compound & symmetry & system & measured & method & remark & result \\
\hline
Cs2SnBr6 & Fm-3m & - & - & LDA & - & Voigt-Reuss-Hill Poisson ratio ν_VRH 0.280; longitudinal wave speed cL in a polycrystal 2.544 km s⁻¹; polycrystalline shear wave velocity 1.406 km s⁻¹; elastic Debye temperature θD 146.3 K \\
fluorite-type lead(II) fluoride & - & ε_biax = +1.2% in the (001) plane & - & vdW-DF & - & elastic strain energy 1.740 meV per atom; average in-plane normal stress (+ tensile, − compressive) 1.131 GPa \\
Hf2CaBaO6 & #123 & - & - & HSE06@PBE & - & calculated band gap 5.41 eV \\
ZnMgO2 & #6 & ε_biax = +0.5% in the (001) plane & - & PET-OMat-S (machine-learned potential) & - & elastic strain energy 0.507 meV per atom; average in-plane normal stress (+ tensile, − compressive) 1.636 GPa \\
PtHfSe4 & #10 & - & - & rVV10 & - & average volume per atom 24.1 Å3/atom \\
TiZrSr2O6 & #38 & - & - & rigid-ion Morse (force field) & doubtful & GH 101.4 GPa; Young's modulus (Voigt–Reuss–Hill average) 255.0 GPa; Voigt-Reuss-Hill Poisson ratio ν_VRH 0.257; longitudinal wave speed cL in a polycrystal 7.783 km s⁻¹; polycrystalline shear wave velocity 4.452 km s⁻¹; elastic Debye temperature θD 621.4 K \\
Ga2SeS & #187 & - & - & PBE+D3(BJ) & - & harmonic mean of the directional hole effective masses 0.297 mₑ \\
high quartz (silica) & - & ε_biax = -0.8% in the (0001) plane & unstrained SiO2 (P6222): volume 13.23 Å³/atom (diffraction) & non-SCC DFTB (tight binding) & - & average volume per atom 12.9 Å3/atom \\
orthorhombic potassium niobate & - & ε_biax = +2% in the (100) plane & - & HSE06@PBE & - & calculated direct gap Eg,dir 5.028 eV \\
Mg2HgCdSe4 & #25 & - & - & PBE & - & a 4.340 angstrom; lattice constant b 8.672 angstrom; unit cell dimension c 6.057 angstrom; ρ_calc 4.935 g/cm3; average nearest-neighbor distance ⟨dNN⟩ 2.623 angstrom; shortest Cd nearest-neighbour distance 2.679 angstrom \\
AgLi5Te3 & #189 & - & - & PBEsol & doubtful: the gap is so narrow that the bands may be crossed or inverted & calculated band gap 0.05 eV \\
VSe2 & Pa-3 & - & - & PBE+D3(BJ) & - & average volume per atom 19.4 Å3/atom \\
Cd2Rb5As3 & #139 & - & - & PET-OMat-S (machine-learned potential) & - & formation energy per atom -0.17 eV/atom \\
PdPtGeSi & #6 & under uniaxial strain of -2% in the [100] direction & - & PBEsol & - & largest Si–ligand distance in the first coordination shell 2.883 angstrom; avg. transverse strain εT 0.719 % \\
CoIrGe & #194 & external pressure of 3 GPa & - & PBEsol & - & average volume per atom 12.5 Å3/atom \\
AlScN2 & #33 & - & - & PBE & - & formation energy per atom -1.50 eV/atom \\
HfTi2SiO8 & Pmm2 & - & - & revTPSS & - & calculated band gap 1.80 eV \\
Ga2LiNaSe4 & #20 & under uniaxial strain of +1.5% in the [010] direction & - & PET-OMAD-S (machine-learned potential) & - & average volume per atom 25.6 Å3/atom \\
Mo2SSe3 & #156 & ε_biax = +0.75% in the (0001) plane & - & HSE06@PBE & - & calculated band gap 1.09 eV \\
ZnLiF3 & #221 & - & - & LDA & - & formation energy per atom -2.25 eV/atom \\
Ba2SnTiO6 & P4/mmm & -0.8% biaxial strain in the (001) plane & - & rigid-ion Morse (force field) & - & average volume per atom 13.3 Å3/atom \\
ZrSiC2 & #186 & - & - & HSE06@PBE & - & calculated band gap 1.63 eV \\
ScAlO3 (scandium aluminate) & #12 & under uniaxial strain of -2% in the [010] direction & - & RPBE & - & calculated band gap 3.90 eV \\
MgHgZn2O4 & P3m1 & +4.5% shear strain between [0001] and [1-100] & - & PBE & - & elastic strain energy 1.697 meV per atom; shear component of the stress tensor 0.930 GPa \\
PtRb2S2 & #71 & under uniaxial strain of -2.4% in the [100] direction & - & PBE & - & frequency of the lowest Γ-point optical mode (negative values denote imaginary frequencies) 53.78 cm^-1; orientationally averaged electronic relative permittivity εr,∞ 5.232; mean long-wavelength refractive index 2.287 \\
VNbO4 & #65 & - & - & PBE & not the ground state & net spin moment 0.00 μ_B/atom \\
PtS2 (platinum disulfide) & #164 & under uniaxial strain of +1.6% in the [1-100] direction & - & LDA & - & elastic strain energy 2.420 meV per atom; uniaxial stress (tension positive) 3.086 GPa \\
YSi2TaO8 & #119 & - & - & PBE0@PBE & - & calculated band gap 6.21 eV \\
InBNAs & P3m1 & - & - & LDA & - & D(E) averaged from about 0.2 eV below to about 0.2 eV above EF 0.273 states/eV per atom \\
ZnSiO3 (zinc metasilicate) & #72 & - & - & rigid-ion Morse (force field) & - & energy per atom referenced to the C2/m structure -172.9 meV per atom \\
WVSe4 & - & nanosheet & - & r²SCAN & - & net spin moment 0.16 μ_B/atom \\
Zn3CdSe2Te2 & #6 & ε_biax = -2.4% in the (001) plane & - & r²SCAN & - & conduction-band effective mass 0.11 mₑ \\